Calculated properties

Within DFT-r2SCAN, Mn3Fe3(PO4)4 [P-1] (remark: the magnetic order is undecided) is found to have a largest atomic moment of 4.18 μB, a magnetisation of 0.12 T and a lead of parallel spins over the best other order of -17 meV per magnetic atom. HoCo₂Ge₂ [No. 139] was studied in DFT-r2SCAN (remark: 4f moments left out), where its largest atomic moment equals 0.87 μB, its magnetisation equals 0.00 T, its size of the spin polarisation at Fermi level equals 0.00 % and its lead of parallel spins over the best other order equals -24 meV per magnetic atom. When it is measured, the saturation moment per atom is 1.78 μB (in a saturating field, along c, 1.85 K, SQUID magnetization isotherm up to 70 kOe). Pb₂EuI₆ [No. 166] was studied in r2SCAN+rVV10 (remark: the magnetic order is undecided), where its largest atomic moment equals 6.93 μB, its magnetisation equals 0.21 T and its lead of parallel spins over the best other order equals 0.0 meV per magnetic atom. wurtzite CoO [P63mc] was studied in r2SCAN+U, where its largest atomic moment equals 2.46 μB, its magnetisation equals 0.00 T and its lead of parallel spins over the best other order equals -56 meV per magnetic atom. As measured, CoO (NaCl type) has an ordered moment of 3.8 μB (for Co, low temperature, type 2 structure, moment 11.5 deg from [001], neutron diffraction). Within DFT-r2SCAN, gamma-TiAl [No. 123] (remark: the magnetic order is undecided) is found to have a largest atomic moment of 0.40 μB, a magnetisation of 0.00 T, a size of the spin polarisation at Fermi level of 0.00 % and a lead of parallel spins over the best other order of -1 meV per magnetic atom. Within r2SCAN+U, fingerite (Cu₁₁V₆O₂₆) is found to have a largest atomic moment of 0.66 μB, a magnetisation of 0.00 T and a lead of parallel spins over the best other order of -19 meV per magnetic atom. NiAs₂O₆ [No. 162] was studied in r2SCAN+U, where its largest atomic moment equals 1.75 μB, its magnetisation equals 0.00 T and its lead of parallel spins over the best other order equals -6 meV per magnetic atom. Measurements on it find an ordered moment of 2.11 μB (for Ni, neutron powder diffraction). Within DFT-r2SCAN, GdTa₇O₁₉ [No. 188] (remark: the magnetic order is undecided) is found to have a largest atomic moment of 6.90 μB, a magnetisation of 0.24 T and a lead of parallel spins over the best other order of 0.0 meV per magnetic atom. Within r2SCAN+U, TlMoF₄ [No. 15] is found to have a largest atomic moment of 1.71 μB, a magnetisation of 0.00 T and a lead of parallel spins over the best other order of -4 meV per magnetic atom. Within DFT-r2SCAN, Sc7Cl12 [R-3] is found to have a largest atomic moment of 0.53 μB and a magnetisation of 0.00 T. TiMo(PO₄)₃ [No. 161] was studied in DFT-r2SCAN (remark: the magnetic order is undecided), where its largest atomic moment equals 0.53 μB, its magnetisation equals 0.05 T and its lead of parallel spins over the best other order equals 0.0 meV per magnetic atom. NiTa2O6 [P42/mnm] was studied in DFT-r2SCAN, where its largest atomic moment equals 1.66 μB, its magnetisation equals 0.00 T and its lead of parallel spins over the best other order equals -7 meV per magnetic atom. As measured, it has an ordered moment of 1.6 μB (for Ni, 1.5 K, neutron powder diffraction). Within DFT-r2SCAN, Cu6ZnFe2Ge3S12 [I-4] is found to have a largest atomic moment of 3.20 μB, a magnetisation of 0.00 T and a lead of parallel spins over the best other order of -6 meV per magnetic atom. Within DFT-r2SCAN, Ti₂VIn [No. 123] is found to have a largest atomic moment of 1.54 μB, a magnetisation of 0.00 T, a size of the spin polarisation at Fermi level of 0.00 % and a lead of parallel spins over the best other order of -22 meV per magnetic atom. Within r2SCAN+rVV10, Y₂CoSi₂ [No. 12] is found to have a largest atomic moment of 0.93 μB, a magnetisation of 0.16 T, a size of the spin polarisation at Fermi level of 29 % and a lead of parallel spins over the best other order of 7 meV per magnetic atom. VO₂(M1) [No. 14] was studied in DFT-r2SCAN, where its largest atomic moment equals 0.86 μB and its magnetisation equals 0.40 T.